Simulation summary

r2SCAN0 predicts that α-SnSe (Pnma) has a calculated band gap of 2.06 eV. As measured, it has a band gap of 0.96 eV (orthorhombic alpha-SnSe, single crystal, 300 K). DFT-HSE06 gives γ-silicon nitride (r2SCAN-optimized structure) a calculated band gap of 4.74 eV. Experiment gives Si3N4 (Fd-3m) a band gap of 5.05 eV (γ, spinel). r2SCANh gives La3Si2 (P4/mbm) a magnetization M of 0.18 Bohr magnetons per atom. vdW-DF2 gives delafossite cuprous chromite (remark: in its own antiferromagnetic order) a magnetization M of 0.00 Bohr magnetons per atom. PBE+D3 gives tetragonal Cs2PdSe8 (I41/acd, no. 142) a cell parameter a of 14.927 Å and a unit-cell edge length c of 12.866 Å. RPBE gives rhombohedral SnP2S6 (R3, no. 146) a ΔHf of -0.24 eV per atom. HSE06+D3 gives LuNiSi3 (Cmmm) a Debye temperature of 515 K. DFT-r2SCAN gives tetragonal cadmium diphosphide a volume per atom of 23.4 Å³ per atom. Experiment gives it a volume of 23.04 Å³/atom (diffraction). DD-RSH-CAM gives K3B6O10Cl (R3m) (on the r2SCAN structure) a calculated band gap of 9.35 eV. OFR2 predicts that NiAs-type PtSn has a volume per atom of 20.0 Å³ per atom. Experiment gives it a volume of 19.78 Å³/atom (diffraction). optB86b-vdW gives orthorhombic Re3B (Cmcm, no. 63) (remark: from a calculation that gave no moduli) an elastic stiffness coefficient c11 of 599 GPa, an elastic stiffness coefficient c12 of 273 GPa, an elastic stiffness coefficient c13 of 268 GPa, an elastic stiffness coefficient c33 of 564 GPa, an elastic stiffness coefficient c44 of -51.5 GPa and an elastic stiffness coefficient c66 of 236 GPa. LAK predicts that kamiokite (Fe2Mo3O8) has a ΔHf of -1.98 eV per atom. HSEsol predicts that zinc-blende boron arsenide (remark: without LO-TO splitting) has a top zone-centre optical mode of 726 1/cm. As measured, BAs (F-43m) has a highest zone-centre phonon of 698 cm⁻¹ (zinc blende, single crystal, 294 K, Raman spectroscopy). DFT-PBE gives tausonite (strontium titanate) a frequency of the highest optical mode at Γ with LO–TO splitting of 731 1/cm. DFT-HSE06 predicts that cubic LaRu4P12 (Im-3, no. 204) has a bulk modulus K of 185 GPa. In experiments on it, the bulk modulus is 172 GPa (powder, high-pressure synchrotron XRD). optB88-vdW gives RbTiO(PO4) (Pna21) a cell parameter a of 13.024 Å, a unit-cell edge length b of 6.545 Å and a unit-cell edge length c of 10.577 Å. Measurements on RbTiO(PO4) (Pna21) find a = 12.995, b = 6.518, c = 10.582 Å (diffraction, on the paper's own axes). MS2 gives Tl2Cd2(SO4)3 (P213) a volume per atom of 14.8 Å³ per atom. In experiments on it, the volume is 14.89 Å³/atom (295 K, diffraction). PBE0 gives A15 trivanadium silicide (Pm-3n, no. 223) (remark: from a calculation that gave no moduli) an elastic stiffness coefficient c11 of 168 GPa, an elastic stiffness coefficient c12 of 221 GPa, an elastic stiffness coefficient c13 of 221 GPa, an elastic stiffness coefficient c33 of 168 GPa, an elastic stiffness coefficient c44 of 46.2 GPa and an elastic stiffness coefficient c66 of 46.2 GPa. When it is measured, the C11 is 233.6 GPa (single crystal, 77 K, ultrasonic), the C12 is 151 GPa (A15, single crystal, 77 K) and the C44 is 80.99 GPa (A15, single crystal, 298 K). r2SCAN+D3 predicts that CsCl-type TmCd (Pm-3m) has a ΔHf of -0.37 eV per atom. rVV10 predicts that Mo2S3 (P21/m) has a magnetization M of 0.00 Bohr magnetons per atom. PBE0 predicts that CrP4 (C2/c) has a ΔHf of -0.28 eV per atom. BEEF-vdW gives orthorhombic YNiSi3 (Cmmm, no. 65) a ΔHf of -0.65 eV per atom. DFT-PBEsol gives tetragonal barium molybdate a cell parameter a of 5.576 Å and a unit-cell edge length c of 12.635 Å. Measurements on BaMoO4 (I41/a) find a = 5.62, c = 12.82 Å (scheelite, X-ray diffraction). r2SCANh predicts that tetragonal perovskite barium titanate has a calculated band gap of 3.08 eV. In experiments on it, the band gap is 3.2 eV (undoped).